[BEEF-vdW] Sc4IrAg2Zn (R-3m): volume = 19 Å³ per atom
[PET-MAD-S 1.6 (machine-learned potential)] Zn₄PbSe₅ (I-4m2, No. 119): volume = 26 Å³ per atom
[r2SCAN meta-GGA] Fe2Ni9Pb (P4/mmm): volume = 12 Å³ per atom
[PET-OMat-S (machine-learned potential)] Ni₂F₅ (C2/c, No. 15): volume = 11 Å³ per atom
[vdW-DF-cx] Hf2CAs (P63/mmc): volume = 16 Å³ per atom
[SCAN+rVV10] RhCo3C (Pm-3m) (remark: doubtful): volume = 11 Å³ per atom
[DFT (PBEsol)] InAg₃ (I4/mmm, No. 139), uniaxial [001] strain of -0.8%: volume = 18 Å³ per atom [expt.: unstrained InAg3 (Pm-3m): volume = 17.79 Å³/atom (diffraction)]
[SevenNet-l3i5 (machine-learned potential)] Li3SbS4 (I4/mmm), at 6 GPa: volume = 16 Å³ per atom
[HSE06 hybrid DFT] Hg₃PbSSe₃ (P3m1, No. 156), -1.5% (0001) biaxial strain: volume = 30 Å³ per atom
[DFT (PBEsol)] Ag2Al2S2TeSe (P1), P1 order with 50% unlike pairs: volume = 23 Å³ per atom
[HSE06+D3] C₁₀H₈N₂S₂ (P2₁/c, No. 14), at 1.5 GPa: volume = 10 Å³ per atom [expt.: C10H8N2S2 (P21/c) at ambient pressure: volume = 10.94 Å³/atom (153 K, diffraction)]
[DFT (PBEsol)] MnLa₂CdO₆ (R3, No. 146), R3 chemical order, 43% hetero-pairs: volume = 13 Å³ per atom
[DFT (PBEsol)] Ti₇Hf₂C₆ (P1, No. 1): volume = 12 Å³ per atom
[DFT (PBEsol)] NbGe7C8 (P3m1): volume = 12 Å³ per atom
[r2SCAN meta-GGA] LiKRbAs (P2₁/m, No. 11): volume = 32 Å³ per atom
[r2SCAN meta-GGA] AlFe₃Ti₂ (P4/mmm, No. 123), uniaxial [001] strain of +2%: volume = 12 Å³ per atom